First-principles data

DFT-r2SCAN predicts that NbTaCo (Imma) (in the NbTaV lattice) has a minimum optical phonon frequency ω_min at the Γ point (imaginary modes negative) of 55.62 1/cm. DFT-r2SCAN gives TaNiRhZn (I-4m2) (in the TaIrRhZn lattice) an avg. NN distance rNN of 2.692 Å and an avg. NN distance at the Ni site (12 neighbors) of 2.761 Å. GFN1-xTB (tight binding) gives ordered Si0.5Ge0.1Sn0.4 (I-4m2) (P = 2 GPa) (remark: without LO-TO splitting) a highest Γ-point phonon frequency of 381 1/cm. r²SCAN-L predicts that double perovskite Ba2ScTaO6 has a computed E_gap of 3.29 eV. In experiments on Ba2ScTaO6 (Fm-3m), the band gap is 4.66 eV (powder, diffuse reflectance). DFT-HSE06 predicts that RbKAuAs (P21/m) (-1.5% biaxial strain in the (010) plane) has a computed E_gap of 1.59 eV. MACE-MPA-0 (machine-learned potential) gives Sr4HfPbO8 (P2/m) a vt (polycrystal) of 2.761 km/s and a θD from elastic constants of 366.8 K. DFT-r2SCAN gives Ti2O3 (Immm) a V/N of 10.5 Å³/atom. Experimentally, Ti2O3 (R-3c) has a volume of 10.44 Å³/atom (diffraction). DFT-PBEsol gives Sc2MnNbO7 (Cm) (remark: without LO-TO splitting) a highest Γ-point phonon frequency of 889 1/cm. MS-B86bl predicts that TiZn2Sb (P4/mmm) has an electronic DOS in a window of about ±0.2 eV centered on the Fermi energy of 0.636 states/eV per atom. mBEEF predicts that AgInSiS4 (I-4) has a V/N of 23.7 Å³/atom. DFT-PBEsol gives Co3NiCu8 (P-3m1) a computed E_gap of 0.00 eV. TASK gives Cd4HgZnSe6 (P3m1) a hole conductivity effective mass (directional harmonic mean) of 0.340 mₑ. rev-vdW-DF2 gives TaPd (Pmma) a formation energy per atom of -0.27 eV per atom. M08-SO predicts that Zr3SSe5 (P3m1) (P = 1 GPa) has a computed minimum vertical band gap of 3.935 eV. DFT (LDA) predicts that elpasolite Cs2NaYF6 (Fm-3m) has a computed E_gap of 6.70 eV. DFT-HSE06 predicts that MgMo2O4 (Fd-3m) (P = 3 GPa) has an electronic DOS in a window of about ±0.4 eV centered on the Fermi energy of 0.332 states/eV per atom.